Mg1 N1 O1 Y1 (P4/mmm, tetragonal) | GGA-PBEsol | theoretical smallest direct gap 0.981 eV
ZnPbSn2P3Sb (P1), +1% biaxial strain in the (100) plane | r²SCAN | theoretical band gap 0.17 eV
C1 Ge6 Sn1 (P3m1, trigonal) | GGA-PBEsol | density of states within about 0.2 eV of the Fermi level 0.245 states/eV per atom
C1 Si3 (P3m1, trigonal), at 5 GPa | Tersoff (force field) | volume 13.9 Å³ per atom
Ta2GaC MAX phase (P63/mmc) | r²SCAN | resistivity from phonons at 300 K (in the basal plane) 14.90 μΩ cm | resistivity from phonons at 300 K (along c) 52.87 μΩ cm | electron-phonon coupling constant λ 0.451 | electrons' mean free path at 300 K 7.256 nm
chalcopyrite AgTlSe<sub>2</sub>, -0.75% isotropic strain within the (100) plane | HSE | volume 29.2 Å³ per atom; vs observed: unstrained AgTlSe2 (P-31m): volume = 28.01 Å³/atom (diffraction)
In2 Mg1 Se6 Zn2 (P1, triclinic) | HSE | longest distance from Zn to its first shell of neighbours 2.559 Å
Bi1 H1 Mg1 Sr1 (P4/nmm, tetragonal) | SevenNet-l3i5 (machine-learned potential) | bulk modulus 27 GPa
Cd1 Mg1 O2 (R-3m, rhombohedral) | SevenNet-0 (machine-learned potential) | formation energy -1.84 eV per atom
CuAu-ordered CuInS<sub>2</sub>, +0.5% isotropic strain within the (001) plane | HSE | strain normal to the (001) plane -0.643 %
Au1 Cd1 Cu1 Ge1 Te4 (I-4, tetragonal) | r²SCAN | volume 30.1 Å³ per atom
Cd6 Se1 Te5 (Pmm2, orthorhombic) | PET-MAD-S 1.6 (machine-learned potential) | formation energy -0.61 eV per atom
Al1 Co1 Ni2 (R-3m, rhombohedral), same cell size and shape as CoNi<sub>2</sub>Cu | rev-vdW-DF2 | magnetic moment 0.52 μB per atom
F1 H7 Mg1 Sr1 Zn2 (Amm2, orthorhombic) | r²SCAN | volume 11.1 Å³ per atom
Mo1 S2 Te2 Ti1 (P3m1, trigonal) | HSE06+D3(BJ) | elastic constant C33 76.18 GPa | elastic constant C44 19.75 GPa | Poisson's ratio (Hill average) 0.243
F6 K1 Ta1 (Fm-3m, cubic) | r²SCAN | volume 23.6 Å³ per atom
Al1 Sc1 Y1 Zn1 (F-43m, cubic) | HSE | volume 21.2 Å³ per atom
Ag1 Ba1 Sn1 (P-6m2, hexagonal) | GGA-PBEsol | elastic constant C13 31.59 GPa | elastic constant C33 29.24 GPa | elastic constant C44 24.50 GPa | Drude plasma energy (mean over directions) 3.570 eV | Drude plasma energy (in the basal plane) 2.778 eV | Drude plasma energy (along c) 4.774 eV
CaAgZnSi2 (I-4m2), -1.5% biaxial strain in the (001) plane | OFR2 | density of states within about 0.2 eV of the Fermi level 0.185 states/eV per atom | energy relative to the unstrained cell 4.969 meV/atom | mean in-plane stress, positive in tension -2.425 GPa
Mo1 Ta2 Ti1 (F-43m, cubic), same cell size and shape as TiV<sub>2</sub>Mo | r²SCAN | mean distance to the nearest neighbour 2.664 Å | mean distance from the Ta site to its 8 nearest neighbours 2.664 Å
As4 Cu1 Zr2 (P-4m2, tetragonal), +1.5% isotropic strain within the (001) plane | r²SCAN | lattice constant a 3.822 Å | lattice constant c 8.962 Å | density 6.923 g/cm³ | mean distance to the nearest neighbour 2.607 Å | shortest distance from Cu to its first shell of neighbours 2.384 Å | longest distance from Cu to its first shell of neighbours 2.384 Å
Al5 Ta1 Ti2 (Pmmm, orthorhombic) | PBEsol+DMFT | largest lasting moment of a d shell in the paramagnet 0.084 μB | largest instantaneous moment of a d shell 1.629 μB | mass enhancement of the quasiparticles 1.096
K1 Nb1 O3 (R-3, rhombohedral) | r²SCAN | density 3.933 g/cm³ | mean distance to the nearest neighbour 2.056 Å | lattice constant a 5.456 Å | lattice constant c 17.69 Å | mean distance from the K site to its 5 nearest neighbours 2.705 Å; vs observed: K1 Nb1 O3 (orthorhombic, Amm2): density = 4.617 g/cm³
Ba4SeS3I4 (C2) | PET-OMat-S (machine-learned potential) | shear modulus (Hill average) 8.25 GPa | Young's modulus (Hill average) 21.74 GPa | highest zone-centre vibration of the computed cell 470.1 cm⁻¹ | energy of mixing from BaSI and BaSeI in the C2/m structure 4.969 meV/atom | Poisson's ratio (Hill average) 0.318 | longitudinal speed of sound in a polycrystal 2.667 km/s